Calculated properties

We ran DFT-r2SCAN on In5N2As2Sb (R3m) and found that its volume per atom is 23.9 Å³/atom.
We ran DFT-HSE06 on Rh₂ZnSi₂ (P4/mbm) and found that its volume per atom is 13.4 Å³/atom.
When WTaNbMo3 (Cmm2) is calculated with rev-vdW-DF2, the volume per atom is 16.3 Å³/atom.
We ran TPSS on CsRbCa₂P₂ (P4mm) and found that its volume per atom is 34.5 Å³/atom.
We ran DFT-r2SCAN on Mg7Se6Te (R3m) and found that its volume per atom is 27.3 Å³/atom.
When Ba₂SrCaTe₄ (Cmmm) is calculated with DFT-r2SCAN, the volume per atom is 39.9 Å³/atom.
When NaAlSe2 (R3m) is calculated with PET-OMat-S (machine-learned potential), the volume per atom is 21.7 Å³/atom. In the lab, NaAlSe2 (C2/c) shows a volume of 24.88 Å³/atom (diffraction).
When Bi₄PdRh (P2/m) is calculated with MS-B86bl, the volume per atom is 24.3 Å³/atom.
We ran DFT-r2SCAN on CdHg₂ZnTe₄ (Amm2) and found that its volume per atom is 33.6 Å³/atom.
We ran MACE-MPA-0 (machine-learned potential) on Ba₂TaSnO₆ (P4/mmm) (at 8 GPa) and found that its volume per atom is 14.0 Å³/atom.
When Mg₂SiO₄ (dimagnesium silicate) (I4̄2d) is calculated with rigid-ion Morse (force field), the volume per atom is 11.6 Å³/atom. In the lab, Mg2SiO4 (Pnma) shows a volume of 10.34 Å³/atom (296 K, diffraction).
We ran DFT-PBEsol on CsKRb₂Te₂ (P3̄m1) and found that its volume per atom is 41.4 Å³/atom.
When ZnO (zinc(II) oxide) (R3m) is calculated with DFT-PBEsol, the volume per atom is 11.8 Å³/atom. In the lab, ZnO (P63mc) shows a volume of 11.90 Å³/atom (298 K, diffraction).
We ran DFT-r2SCAN on In₂AlGaTeSe₃ (Cm) and found that its volume per atom is 28.9 Å³/atom.
We ran DFT-PBEsol on TiNbGaAl (Pmmm) and found that its volume per atom is 15.7 Å³/atom.
When β-Y₂NCl₃ (C2/m) is calculated with DFT-HSE06, the volume per atom is 24.3 Å³/atom. Measurements on it find a volume of 21.86 Å³/atom (diffraction).
When CaLa₂SnN (P4/mmm) is calculated with DFT-HSE06, the volume per atom is 25.6 Å³/atom.
We ran vdW-DF3-opt1 on Ag₂HgSnSe₂Te₂ (Fmm2) and found that its volume per atom is 30.5 Å³/atom.
When HgAsP (P3m1) is calculated with r²SCAN+D3(BJ), the volume per atom is 25.0 Å³/atom.
When hexagonal dilithium peroxide (P6₃/mmc) (ε_biax = -1% in the (112̄0) plane) is calculated with BEEF-vdW, the volume per atom is 8.2 Å³/atom. When unstrained LiO (P63/mmc) is measured, the volume is 8.47 Å³/atom (diffraction).
We ran DFT-r2SCAN on Ag₂Ni₂AsP (P4mm) and found that its volume per atom is 15.0 Å³/atom.
We ran DFT-PBEsol on GaAlBAs₃ (Imm2) and found that its volume per atom is 19.5 Å³/atom.
We ran DFT (LDA) on alpha-rhombohedral elemental boron and found that its volume per atom is 7.0 Å³/atom. Measurements on B (R-3m) find a volume of 7.32 Å³/atom (diffraction).
When ordered Hf₁.₅Zr₀.₅Sn (P4̄m2) is calculated with DFT-r2SCAN, the volume per atom is 22.5 Å³/atom.
We ran DFT-PBEsol on FeRu₃Pt₄ (I4/mmm) (remark: not the ground state; doubtful) and found that its volume per atom is 14.0 Å³/atom.
When Ga2AlBAs4 (P-42m) is calculated with DFT-HSE06, the volume per atom is 20.3 Å³/atom.
We ran optB88-vdW on delafossite YCuO₂ (R3̄m) and found that its volume per atom is 15.5 Å³/atom.
We ran r²SCAN+SOC on ordered Si₀.₅Ge₀.₁₂₅Sn₀.₃₇₅ (Pmm2) (ε_biax = -0.8% in the (010) plane) and found that its volume per atom is 25.2 Å³/atom.
When Ga2Al2As3Sb (C2) (-3% biaxial strain in the (001) plane) is calculated with HISS, the volume per atom is 23.1 Å³/atom.
We ran PET-MAD-S 1.6 (machine-learned potential) on α-Sn (Fd-3m) (+1% biaxial strain in the (111) plane) and found that its volume per atom is 36.2 Å³/atom. When unstrained Sn (Fd-3m) is measured, the volume is 34.19 Å³/atom (diffraction).
We ran DFT (LDA) on AuSCl (P-1) and found that its volume per atom is 21.4 Å³/atom.
We ran PET-MAD-S 1.6+D3(BJ) (machine-learned potential) on SrPdCl₆ (R3̄) and found that its volume per atom is 25.3 Å³/atom.